With vdW-DF2, we obtain for ferroelectric lithium metaniobate [R3c, No. 161] a volume of 11.4 Å^3/atom. Experimentally, it has a volume of 10.63 Å³/atom (293 K, diffraction).